First-principles data

## fcc La
DFT (LDA) results
bulk modulus B: 30 GPa
experiment: bulk modulus 24.8 GPa (fcc)

## NiPO3 (C2/m)
rev-vdW-DF2 results
remark: not the ground state
magnetization M: 0.40 Bohr magnetons per atom

## 1T-TaS2, 2D sheet, 1-layer-thick film
rev-vdW-DF2 results
work function φ: 5.26 eV
experiment: TaS2 (P-3m1): work function 5.2 eV

## Hg2GeO4 (Fddd), 2D sheet, 1-layer-thick film
PET-OMat-S+D3(BJ) (machine-learned potential) results
cleavage energy: 0.92 J/m^2

## InGaAlSb3 (Cm), (010) surface, 13.3 Å film
MACE-MPA-0 (machine-learned potential) results
specific surface energy: 0.42 J/m^2

## HfZr3Si4 (Pm)
DFT-PBE results
DOS near EF (about ±0.4 eV): 0.312 states/eV per atom

## YPtSb (F-43m)
DFT-PBE results
a-axis lattice constant: 6.615 angstrom
experiment: a = 6.538 Å (MgAgAs type)

## 4H-SnS2, 2D sheet, 1-layer-thick film
DFT (LDA) results
calculated E_gap: 1.47 eV
experiment: bulk SnS2 (4-layer polytype, P63mc): band gap 2.22 eV (optical absorption)

## HgPbSTe (R3m), (11-20) surface, t_film = 4.8 Å
DFT-PBEsol results
E_vac − E_VBM: 5.20 eV

## Y2ScInN4 (I-4m2), (100) surface, t_film = 12.0 Å
DFT-r2SCAN results
E_vac − E_VBM: 3.75 eV

## SnGeO4 (Cmmm), (010) surface, t_film = 10.0 Å
DFT-PBE results
E_vac − E_CBM: 6.35 eV

## ZrMo2N3 (Cmc21)
DFT-PBEsol results
ΔHf: -0.96 eV atom⁻¹